Simulation summary

[r2SCAN meta-GGA] Tb3GaO6 (Cmc21): max. principal κL (300 K, BTE, r2SCAN) = 7.21 W m-1 K-1
[r²SCAN+rVV10] Ga₄As₃P (P-43m): max. principal κL (300 K, BTE, r2SCAN) = 39.43 W m-1 K-1
[r2SCAN meta-GGA] Cs₃AuGe₄ (Pmmn): max. principal κL (300 K, BTE, r2SCAN) = 0.58 W m-1 K-1
[r²SCAN+rVV10] BiGaS₃ (P2₁/m): max. principal κL (300 K, BTE, r2SCAN) = 6.49 W m-1 K-1
[r2SCAN meta-GGA] Mg₃(BO₃)F₃ (P6₃/m): max. principal κL (300 K, BTE, r2SCAN) = 21.87 W m-1 K-1
[r2SCAN meta-GGA] In2GeTe (I-42d): max. principal κL (300 K, BTE, r2SCAN) = 5.70 W m-1 K-1
[r2SCAN meta-GGA] MgZn3O4 (Pmn21), temperature: 300: max. principal κL (300 K, BTE, r2SCAN) = 30.19 W m-1 K-1, average LTC at 300 K excluding isotope scattering, from r2SCAN Boltzmann transport calculations = 29.51 W m-1 K-1, relative weight of four-phonon processes in the scattering of heat-conducting phonons at 300 K (r2SCAN Boltzmann transport) = 8.1 %, cutoff MFP giving half of the total lattice thermal conductivity at 300 K by the BTE with the r2SCAN meta-GGA = 131.5 nm, r2SCAN phonon thermal conductivity in the a direction at 300 K from Boltzmann transport theory = 26.38 W m-1 K-1, κL along b at 300 K (r2SCAN, phonon BTE) = 26.12 W m-1 K-1
[r2SCAN meta-GGA] Na₂GeSe₃ (P2₁/c): max. principal κL (300 K, BTE, r2SCAN) = 0.72 W m-1 K-1
[r2SCAN meta-GGA] LaInO (P4/nmm), temperature: 300 (remark: without scattering by electrons; metallic, and in good metals electrons carry most of the heat; the lattice part leaves out scattering by electrons, so may be too high): max. principal κL (300 K, BTE, r2SCAN) = 2.94 W m-1 K-1, average LTC at 300 K excluding isotope scattering, from r2SCAN Boltzmann transport calculations = 2.30 W m-1 K-1, r2SCAN phonon thermal conductivity in the a direction at 300 K from Boltzmann transport theory = 2.94 W m-1 K-1, κL along b at 300 K (r2SCAN, phonon BTE) = 2.94 W m-1 K-1, lattice thermal conductivity along [001] at 300 K obtained by solving the BTE with r2SCAN force constants = 0.99 W m-1 K-1
[r²SCAN+rVV10] chalcopyrite CuGaTe2 (I-42d), temperature: 300, grain: 2: max. principal κL (300 K, BTE, r2SCAN) = 13.20 W m-1 K-1, average LTC at 300 K excluding isotope scattering, from r2SCAN Boltzmann transport calculations = 13.47 W m-1 K-1, relative weight of four-phonon processes in the scattering of heat-conducting phonons at 300 K (r2SCAN Boltzmann transport) = 15.5 %, cutoff MFP giving half of the total lattice thermal conductivity at 300 K by the BTE with the r2SCAN meta-GGA = 197.2 nm, r2SCAN phonon thermal conductivity in the a direction at 300 K from Boltzmann transport theory = 13.19 W m-1 K-1, κL along b at 300 K (r2SCAN, phonon BTE) = 13.19 W m-1 K-1; vs expt.: thermal conductivity = 8 W/(m K) (polycrystal, 295 K, laser flash with Dulong-Petit heat capacity)
[r2SCAN meta-GGA] Mg₂HgCdS₄ (I-42m): max. principal κL (300 K, BTE, r2SCAN) = 4.84 W m-1 K-1
[r²SCAN+rVV10] Cd₂Sn₂AsP₃ (C2): max. principal κL (300 K, BTE, r2SCAN) = 12.74 W m-1 K-1
[r2SCAN meta-GGA] Ga₆As (R-3m), temperature: 300 (remark: without scattering by electrons; metallic, and in good metals electrons carry most of the heat; the lattice part leaves out scattering by electrons, so may be too high): max. principal κL (300 K, BTE, r2SCAN) = 3.13 W m-1 K-1, average LTC at 300 K excluding isotope scattering, from r2SCAN Boltzmann transport calculations = 2.79 W m-1 K-1, r2SCAN phonon thermal conductivity in the a direction at 300 K from Boltzmann transport theory = 3.13 W m-1 K-1, κL along b at 300 K (r2SCAN, phonon BTE) = 3.13 W m-1 K-1, lattice thermal conductivity along [001] at 300 K obtained by solving the BTE with r2SCAN force constants = 2.11 W m-1 K-1
[r2SCAN meta-GGA] Mg₃HgTe₄ (P-43m): max. principal κL (300 K, BTE, r2SCAN) = 2.54 W m-1 K-1, relative increase in r²SCAN κ_lat at T = 300 K on removing phonon-isotope scattering = 2.14 %
[r2SCAN meta-GGA] calcium orthogermanate (Pnma): max. principal κL (300 K, BTE, r2SCAN) = 8.08 W m-1 K-1
[r2SCAN meta-GGA] indium antimonate (P2/c): max. principal κL (300 K, BTE, r2SCAN) = 20.51 W m-1 K-1
[r2SCAN meta-GGA] Cu2ZnSiTe3S (Cm): max. principal κL (300 K, BTE, r2SCAN) = 6.44 W m-1 K-1
[r2SCAN meta-GGA] Ga₄GeSb₂Se (I-4), temperature: 300: max. principal κL (300 K, BTE, r2SCAN) = 10.47 W m-1 K-1, average LTC at 300 K excluding isotope scattering, from r2SCAN Boltzmann transport calculations = 10.22 W m-1 K-1, relative weight of four-phonon processes in the scattering of heat-conducting phonons at 300 K (r2SCAN Boltzmann transport) = 8.8 %, cutoff MFP giving half of the total lattice thermal conductivity at 300 K by the BTE with the r2SCAN meta-GGA = 115.5 nm, r2SCAN phonon thermal conductivity in the a direction at 300 K from Boltzmann transport theory = 10.47 W m-1 K-1, κL along b at 300 K (r2SCAN, phonon BTE) = 10.47 W m-1 K-1
[r²SCAN+rVV10] In₃GaSb₄ (P-43m): max. principal κL (300 K, BTE, r2SCAN) = 11.78 W m-1 K-1
[r2SCAN meta-GGA] ZnBe₃O₄ (I-42m): max. principal κL (300 K, BTE, r2SCAN) = 41.07 W m-1 K-1
[r²SCAN+rVV10] AgZnGaTe₃ (Cm): max. principal κL (300 K, BTE, r2SCAN) = 3.46 W m-1 K-1
[r²SCAN+rVV10] MgZn₄Se₅ (P3m1): max. principal κL (300 K, BTE, r2SCAN) = 13.95 W m-1 K-1
[r2SCAN meta-GGA] HgGa₄Sb₄Te (R3m): max. principal κL (300 K, BTE, r2SCAN) = 4.56 W m-1 K-1
[r²SCAN+rVV10] MgCdS2 (P-4m2): max. principal κL (300 K, BTE, r2SCAN) = 12.38 W m-1 K-1